Computed values

A (110) slab of beta-brass (CuZn) (Pm-3m) (4.2 Å film) was studied in DFT (PBE), where its work function Φ equals 4.40 eV.

orthorhombic cesium peroxide (Immm) was studied in DFT (PBEsol), where its cell parameter a equals 4.289 angstrom, its lattice constant b equals 6.359 angstrom, its lattice parameter c equals 7.446 angstrom, its density ρ equals 4.870 g/cm^3, its average distance from each atom to its closest neighbor equals 2.205 angstrom and its average distance between Cs and its 6 nearest neighbours equals 2.972 angstrom. Experiment gives CsO (Immm) a = 4.322 Å (experimental cell quoted beside DFT, on the paper's own axes) and a density of 4.74 g/cm³ (powder, X-ray density).

cubic intermetallic Ni$_{2}$ZnCu (Fm-3m) was studied in DFT (PBEsol), where its cell volume per atom equals 11.1 Å³ per atom.

Within DFT (PBEsol), a neutral native N interstitial (N$_{\mathrm{i}}$) in rhombohedral scandium indium aluminum nitride Sc$_{2}$In$_{2}$AlN$_{5}$ (R3m) (40-atom cell) is found to have a displacement d$_{max}$ of the most displaced host atom of 0.337 angstrom.

Within DFT (PBEsol), B2 CoFe(110) (Pm-3m) (12.1 Å film) is found to have a total magnetic moment per atom of 2.25 μ_B/atom.

Within DFT-LDA, tetragonal BrCs$_{3}$I$_{2}$(110) (P4/mmm) (9.4 Å film) (remark: doubtful: it includes the strain energy of another functional's geometry) is found to have a specific surface energy of 0.19 J/m².

A Bi-on-Sn substitution (BiSn) in trigonal zirconium tin selenide ZrSnSe$_{4}$ (P-3m1) (1 in 4) was studied in r2SCAN+D3(BJ), where its cell parameter a equals 3.832 angstrom, its lattice parameter c equals 12.43 angstrom, its mean dopant–neighbour distance over the 6 closest atoms equals 2.827 angstrom and its relative change in mean atomic volume equals 1.657 %.

Within DFT (PBEsol), NaTl-type CdLi(111) (Fd-3m) (11.6 Å film) is found to have a work function Φ of 3.10 eV.

Within SevenNet-0+D3(BJ) (machine-learned potential), the neutral Cd vacancy (VCd) in monoclinic CaCdO$_{6}$Si$_{2}$ (C2/c) (40-atom cell, from the pure elements) is found to have an E$_{form}$ of 4.92 eV.

Within DFT (PBE), V substituting for Ti in BaTiO3 (Cmm2) (under +3% of biaxial strain in the (110) plane, 1 in 6) is found to have a net μ$_{spin}$ per cell of 0.999 μB.

An atomically thin sheet of S$_{3}$Sb$_{4}$Te$_{3}$ was studied in r2SCAN meta-GGA, where its ionization potential equals 5.08 eV.

Within DFT-LDA, the neutral He interstitial (He$_{\mathrm{i}}$) in hexagonal titanium niobium aluminum carbide TiNbAlC (P-6m2) (32-atom cell) is found to have an electronic DOS in a window of about ±0.4 eV centered on the Fermi energy of 0.360 states/eV per atom.

Within DFT (PBEsol), a neutral Al vacancy in In2AlN3 (P3m1) (24-atom cell) (remark: doubtful) is found to have a computed largest eigenvalue gap in the neighborhood of the Fermi level of 0.311 eV.

Within HSE06@PBE, a H-on-O substitution (HO) in monoclinic GeN$_{2}$OSi (Cc) (1 in 6) is found to have a computed largest eigenvalue gap in the neighborhood of the Fermi level of 2.311 eV, a computed gap between the highest occupied and lowest unoccupied levels of 1.423 eV, a net μ$_{spin}$ per cell of 1 μB and a largest on-site spin moment of 0.188 μB.

Within PW91, BaSrRuO4 (I4mm) is found to have an electronic DOS in a window of about ±0.2 eV centered on the Fermi energy of 0.535 states/eV per atom.

Within DFT (PBE), delta-molybdenum mononitride (P6$_{3}$mc) is found to have an electronic DOS in a window of about ±0.4 eV centered on the Fermi energy of 0.387 states/eV per atom.

orthorhombic AsKMg$_{3}$O$_{3}$Zn (Amm2) was studied in DFT (PBE), where its conduction-band effective mass equals 0.13 mₑ.

Within PET-OMAD-S (machine-learned potential), monoclinic S$_{5}$SeSn$_{4}$Te$_{2}$ (Pm) (remark: doubtful: it includes the strain energy of another functional's geometry) is found to have a ΔE$_{f}$ of -0.30 eV/atom.

Within revPBE, the (001) surface of rock-salt GeC (Fm-3m) (6.5 Å film) is found to have a work function Φ of 4.54 eV.

orthorhombic intermetallic NiFe (Pmma) was studied in r2SCAN meta-GGA, where its electronic DOS in a window of about ±0.2 eV centered on the Fermi energy equals 0.539 states/eV per atom, its average Fermi velocity equals 4.733 10⁵ m/s, its spin polarization near the Fermi level equals -51.31 % and its largest on-site spin moment equals 3.031 μB. Experimentally, NiFe (alloy, Fm-3m) has an ordered moment of 2.6 μB (for Fe, neutron diffuse scattering).

orthorhombic intermetallic Ca$_{2}$GaSn(010) (Amm2) (9.1 Å film) was studied in DFT (PBEsol), where its work function Φ equals 3.03 eV.

Within PBE+D3(BJ), Cd5SSe4 (Imm2) (remark: doubtful: it includes the strain energy of another functional's geometry) is found to have a ΔE$_{f}$ of -0.57 eV/atom.

Within DFT-LDA, hexagonal titanium molybdenum telluride TiMoTe$_{4}$ (P-6m2) is found to have an electronic DOS in a window of about ±0.4 eV centered on the Fermi energy of 0.444 states/eV per atom.

Within PET-OMat-S (machine-learned potential), Ge2SbInS5 (P3m1) (remark: doubtful: it includes the strain energy of another functional's geometry) is found to have a ΔE$_{f}$ of -0.30 eV/atom.

Neutral Se on the Ge site (SeGe) (site 2 of 4) in rhombohedral Ge$_{4}$SSe$_{2}$Te (R3m) (32-atom cell) was studied in PBE0, where its computed largest eigenvalue gap in the neighborhood of the Fermi level equals 0.943 eV and its computed gap between the highest occupied and lowest unoccupied levels equals 0.943 eV.

Within DFT (PBEsol), Ge substituting for N (site 1 of 2) in β-Si3N4 (P63/m) (1 in 16) (remark: doubtful) is found to have a net μ$_{spin}$ per cell of 0.333 μB and a largest on-site spin moment of 0.034 μB.

monoclinic intermetallic AlCu(001) (C2/m) (4.3 Å film) was studied in DFT (PBE), where its work function Φ equals 4.52 eV.

Within DFT (PBEsol), the (11-20) surface of GaBSb2 (R3m) (6.0 Å film) is found to have an average distance from each atom to its closest neighbor of 2.237 angstrom, a vertical distance between the film's topmost and bottommost nuclei of 4.723 angstrom and a shortest interatomic contact of 1.729 angstrom.

The (100) surface of K2PtH4 (I4/mmm) (14.2 Å film) was studied in PBE0@PBE, where its computed minimum direct band gap equals 4.541 eV.

monoclinic intermetallic Ba$_{2}$Ca$_{5}$(100) (C2/m) (6.6 Å film) was studied in DFT-LDA, where its electronic DOS in a window of about ±0.2 eV centered on the Fermi energy equals 1.300 states/eV per atom.

Within SevenNet-l3i5+D3(BJ) (machine-learned potential), an atomically thin sheet of monoclinic GaIn$_{2}$SSe$_{2}$ (Cm) (2 layers) is found to have a cleavage energy E$_{cl}$ of 0.27 J/m².

A Zr-on-Ti substitution (ZrTi) in trigonal titanium tin selenide TiSnSe$_{4}$ (P-3m1) (1 in 4) was studied in optB88-vdW, where its electronic DOS in a window of about ±0.4 eV centered on the Fermi energy equals 0.234 states/eV per atom.